formula; symmetry; method; volume [Å³ per atom]; experiment
otavite (CdCO3); R-3c, #167; HSEsol; 11.2; volume 11.39 Å³/atom (diffraction)
NiAs-type AuSn; -; revPBE; 24.4; volume 22.35 Å³/atom (diffraction)
Mo; Im-3m; optB86b-vdW; 15.6; volume 15.58 Å³/atom (diffraction)
MnGeP2; I-42d; PBE+U; 21.9; -
In4Te3; Pnnm, #58; r²SCAN+D3; 32.2; volume 31.62 Å³/atom (diffraction)
Sr2CuO2Br2; I4/mmm, #139; r²SCAN+D3; 19.5; volume 19.50 Å³/atom (diffraction)
K2S; Fm-3m; B3LYP; 35.1; volume 33.65 Å³/atom (diffraction)
alpha-Zr; -; PBEsol; 22.5; volume 23.28 Å³/atom (diffraction)
KYbW2O8; C2/c; PBE+U; 13.5; -
ZrW2O8; P213, #198; r²SCAN+D4; 17.6; volume 17.44 Å³/atom (diffraction)
HfPtSn; F-43m, #216; MACE-MPA-0 (a learned potential that was trained on PBE), at its own relaxed structure and not DFT's; 21.6; volume 20.94 Å³/atom (diffraction)
wurtzite GaN; P63mc; MACE-MPA-0 (a learned potential that was trained on PBE), at its own relaxed structure and not DFT's; 11.7; volume 11.52 Å³/atom (diffraction)
A15 Nb3Sn; Pm-3n; MACE-MPA-0 (a learned potential that was trained on PBE), at its own relaxed structure and not DFT's; 19.0; volume 18.49 Å³/atom (diffraction)
Mn3B4; Immm, #71; r2SCAN; 8.1; volume 8.24 Å³/atom (diffraction)
C15 CsBi2; -; HSE06+D3; 35.7; -
Er2CdS4 spinel; -; PBE+D3; 24.4; volume 24.42 Å³/atom (diffraction)